First-principles data

trigonal AuPdSn2 (P-3m1) by PBEsol => lattice constant a 4.151 Å, lattice constant c 5.608 Å, density 10.73 g/cm³, mean distance to the nearest neighbour 2.752 Å, shortest distance between two atoms 2.735 Å
cubic Cl3CsHg by PBEsol => lattice constant a 5.278 Å, density 4.969 g/cm³, mean distance to the nearest neighbour 2.857 Å, mean distance from Hg to its 6 nearest neighbours 2.639 Å; vs lab value: a = 5.44 Å (perovskite)
tetragonal C3NbTaTi (I4mm) by r2SCAN => lattice constant a 3.137 Å, lattice constant c 13.29 Å
HfTiSi4 (F222) by PBEsol => lattice constant a 4.890 Å, lattice constant b 8.376 Å, lattice constant c 8.683 Å
CsCl-type RuTi by r2SCAN => lattice constant a 3.070 Å, density 8.549 g/cm³, mean distance to the nearest neighbour 2.659 Å, shortest distance between two atoms 2.659 Å; vs lab value: a = 3.06 Å
orthorhombic ordered Ta0.5Nb0.5MoAl6 (Pmmm) by r2SCAN => lattice constant a 3.791 Å, lattice constant b 7.664 Å, lattice constant c 8.410 Å
trigonal AlIn2P3 (P3m1) by PBE => lattice constant a 4.102 Å, lattice constant c 10.08 Å
rock-salt lead sulfide by PBE => lattice constant a 6.007 Å; vs lab value: a = 5.936 Å (galena)